Calculated properties

PBE+U gives Li2FeF4 (P4122) a maximum site-projected spin moment of 3.780 μ_B.

LDA+U predicts that MnPO3 (C2/m) has a maximum site-projected spin moment of 4.483 μ_B.

PBEsol gives O3-KCrS2 (constrained to the KTiS2 lattice) a maximum site-projected spin moment of 2.887 μ_B. Measurements on unstrained KCrS2 (R-3m) find an ordered moment of 3.04 μB (powder, for Cr, neutron diffraction).

PBE predicts that Mn4Al3B2 (P4/mmm) has a maximum site-projected spin moment of 1.320 μ_B.

PBE+U gives Eu2Ru6Co9Ga2 (R-3m) a maximum site-projected spin moment of 6.700 μ_B.

r2SCAN predicts that KBiVO4 (R-3) has a maximum site-projected spin moment of 0.980 μ_B.

PBE+U gives Sb2Ni2Al2O9 (Pbam) a maximum site-projected spin moment of 1.680 μ_B.

r2SCAN predicts that Pb3ZnV2O9 (P-3m1) has a maximum site-projected spin moment of 0.000 μ_B.

PBE gives Zr6Fe8Cu15 (Fm-3m) a maximum site-projected spin moment of 2.410 μ_B.

PBE+U predicts that CsLaVO4 (P4/nmm) has a maximum site-projected spin moment of 1.000 μ_B.

LDA predicts that YFe3 (R-3m) (remark: doubtful: the result may owe much to the strain of another method's geometry) has a maximum site-projected spin moment of 2.199 μ_B. When YFe3 (R-3m) is measured, the ordered moment is 1.77 μB (polycrystal, for Fe, 2 K, mean over Fe sites).

PBEsol predicts that Cr2O3 (R-3c) (+1% biaxial strain in the (11-20) plane) has a maximum site-projected spin moment of 2.531 μ_B, an energy relative to the unstrained structure of 1.835 meV atom⁻¹ and a ⟨σ∥⟩ (tension positive) of 3.439 GPa. Experiment gives unstrained Cr2O3 (corundum, R-3c) an ordered moment of 2.76 μB (for Cr, extrapolated to 0 K).

PBE predicts that Hf2TiCr2Ge3 (Cmcm) has a maximum site-projected spin moment of 1.450 μ_B.

LDA predicts that CrBr2 (P-1) (ε_biax = -0.5% in the (001) plane) has a maximum site-projected spin moment of 4.006 μ_B.

r2SCAN predicts that Na8Tl6Co2O9 (P-3) has a maximum site-projected spin moment of 2.560 μ_B.

PBEsol gives NiAl2O4 spinel (+0.75% [110] uniaxial strain) a maximum site-projected spin moment of 1.562 μ_B, an energy relative to the unstrained structure of 0.217 meV atom⁻¹ and a uniaxial stress (tension positive) of 1.107 GPa.